DFT results

HSE06@PBE predicts that CdZnSSe (P3m1) (-2.4% uniaxial strain along [0001]) has a calculated minimum direct energy gap of 2.408 eV. In the lab, Cd0.5Zn0.5S0.5Se0.5 (wurtzite, P63mc) shows a band gap of 2.43 eV (film, 300 K, optical transmission).

PBE0@PBE gives Li2BaTa2O7 (I4/mmm) (-1.5% uniaxial strain along [110]) a calculated minimum direct energy gap of 4.979 eV.

WC gives BaSrTi2O6 (Cm) a calculated minimum direct energy gap of 2.329 eV. In experiments on BaSrTi2O6 (alloy, Pm-3m), the smallest direct gap is 3.96 eV (film, optical transmittance).

optB86b-vdW predicts that CdZnCl4 (C2/m) (+1.5% shear strain between [010] and [001]) has a calculated minimum direct energy gap of 3.773 eV.

HSE06 predicts that BaPbTi2O6 (I4mm) has a calculated minimum direct energy gap of 3.563 eV.

PBE+D3(BJ) predicts that W4S5Se3 (Pm) (Pm order with 55% unlike pairs) has a calculated minimum direct energy gap of 1.242 eV.

HSE06 gives hexagonal Na3Sb (P63/mmc) (on the lattice of Na3Bi) a calculated minimum direct energy gap of 0.821 eV. In experiments on Na3Sb (hexagonal, P63/mmc), the band gap is 1.1 eV (n-type photocathode).

HSE06 predicts that zinc blende GeC has a calculated minimum direct energy gap of 4.560 eV.

HSE06@PBE predicts that AlN (P63/mmc) has a calculated minimum direct energy gap of 6.245 eV. In the lab, AlN (F-43m) shows a smallest direct gap of 5.93 eV (film, spectroscopic ellipsometry).

HSE06 predicts that Hf3ZrSe8 (P-42m) has a calculated minimum direct energy gap of 1.164 eV.

GFN1-xTB (tight binding) predicts that Mo3SnS5Se3 (P3m1) (-2% uniaxial strain along [11-20]) (remark: doubtful: it relaxed to a cell whose proportions differ from the given one's by over 8%) has a calculated minimum direct energy gap of 0.431 eV.

r²SCANh predicts that BiScO3 (R-3c) has a calculated minimum direct energy gap of 3.031 eV.

PBE predicts that HfSnO4 (Pc) (on the lattice of HfTiO4) has a calculated minimum direct energy gap of 3.518 eV.

PBEsol predicts that MgCdTe2 (I-42d) has a calculated minimum direct energy gap of 1.505 eV.

GW (G₀W₀@LDA) gives Ga2InP2As (P3m1) (at 6 GPa) a calculated minimum direct energy gap of 0.891 eV.

revTPSS gives Sr2TiSnO6 (Fm-3m) (+1% biaxial strain in the (001) plane) a calculated minimum direct energy gap of 3.219 eV.

GLLB-SC predicts that ZrTiCl8 (P2) has a calculated minimum direct energy gap of 4.166 eV.

LDA gives wurtzite CdSe (P63mc) a calculated minimum direct energy gap of 0.326 eV. Measurements on CdSe (P63mc) find a band gap of 1.8 eV (295 K).

GW (G₀W₀@PBE) gives LaScO3 (P3m1) (at 8 GPa) a calculated minimum direct energy gap of 5.704 eV. In the lab, LaScO3 (Pnma) at ambient pressure shows a band gap of 6.0 eV (onset of optical conductivity).

GW (G₀W₀@PBEsol) gives marcasite FeS2 (-1.5% biaxial strain in the (001) plane) (remark: doubtful: the step to a band edge, which was taken from another method's bands, may not hold here) a calculated minimum direct energy gap of 1.111 eV.

PBE predicts that a two-dimensional structure of HfTiS2Se2 (remark: doubtful: the gap is so narrow that the bands may be crossed or inverted) has a calculated minimum direct energy gap of 0.195 eV.

PBE0@PBE gives SnSSe (P63mc) (+1.5% biaxial strain in the (0001) plane) a calculated minimum direct energy gap of 2.286 eV.

HSE06@PBE predicts that InGaAlN3 (Cm) (+2.4% biaxial strain in the (010) plane) has a calculated minimum direct energy gap of 1.863 eV.

HSE06@PBE predicts that ZrGeSiO6 (P2) has a calculated minimum direct energy gap of 6.491 eV.